First-principles data

1. WS₂ [P-6m2], +0.75% biaxial strain in the (0001) plane: HLE17 calculated E_gap 1.2 eV [lab value: WS2 (P-6m2): band gap 2.38 eV (film, 1 layer, 300 K, scanning tunnelling spectroscopy)]
2. InSc₆YN₈ [C2/m]: PBE0 calculated Eg (direct) 2.138 eV
3. CdNb₅ [Cmmm]: PBEsol mean atomic volume 18 Å^3/atom
4. TaNbPt14 [P-1]: r²SCAN formation energy -0.4 eV per atom
5. β-MoGe₂: GW (G₀W₀@PBEsol) N(E) within ~0.2 eV of EF 0.226 states/eV per atom, ⟨vF⟩ 4.270 10⁵ m/s
6. Mn₄N [Pm-3m], -0.8% uniaxial strain along [111]: r²SCAN (remark: doubtful) strain energy 0.381 meV per atom, uniaxial tensile stress (negative in compression) -1.373 GPa
7. TiHgCu₂Se₂Te₂ [C2]: r²SCAN density 6.275 g/cm^3, mean nearest-neighbour (NN) spacing 2.499 angstrom, cell length a 13.18 angstrom, unit-cell parameter b 5.955 angstrom, cell parameter along the c axis 5.944 angstrom, lattice parameter β (conventional cell) 116.5 deg
8. BiSnSe₃ [R-3], +0.8% biaxial strain in the (0001) plane: PET-OMat-S+D3(BJ) (machine-learned potential) mean atomic volume 29 Å^3/atom
9. Co₃AlSc₂ [R-3m], on the lattice of Sc2FeCo3: SevenNet-l3i5 (machine-learned potential) bulk modulus B0 156 GPa
10. PdGe₂ [Cmce]: CHGNet 0.3.0 (machine-learned potential) mean atomic volume 18 Å^3/atom
11. Rb2CaMgSb2 [P-4m2], -1% uniaxial strain along [001]: r²SCAN strain energy 0.328 meV per atom, uniaxial tensile stress (negative in compression) -0.268 GPa
12. GaInCo₄Y₄ [C2], spins ferromagnetic: PBEsol net magnetization 0.1 μ_B/atom
13. Zr₃P [I-4]: BEEF-vdW N(E) within ~0.4 eV of EF 0.874 states/eV per atom
14. ReSrF₆ [R-3]: PBEsol largest atomic spin magnetic moment 2.349 Bohr magnetons
15. AgCsC₂ [P4₂/mmc]: PBEsol isotropic shear modulus μ (Hill approximation) 11.13 GPa, isotropic Young's modulus in the Voigt–Reuss–Hill (VRH) scheme 29.07 GPa, C11 143.2 GPa, C12 4.62 GPa, C13 6.95 GPa
16. C₆H₁₆CoN₁₀O₈ [P-1], +3.6% biaxial strain in the (001) plane, other dimensions held: r2SCAN0 calculated E_gap 6.4 eV